| compound | symmetry | system | measured | functional | V/N [Å^3/atom] |
|---|---|---|---|---|---|
| LiLu4AlSe8 | F-43m | +2.4% biaxial strain in the (110) plane | - | PBEsol | 25.9 |
| Pb4SSeTe2 | Pm | - | - | r2SCAN+rVV10 | 31.2 |
| ZnO | F-43m | - | ZnO (P63mc): volume = 11.90 Å³/atom (293 K, diffraction) | MACE-MPA-0+D3(BJ) (machine-learned potential) | 12.2 |
| Lu3CuS3Te2 | P-62m | (10-10) biaxial strain, ε = +3% | - | PBE | 37.2 |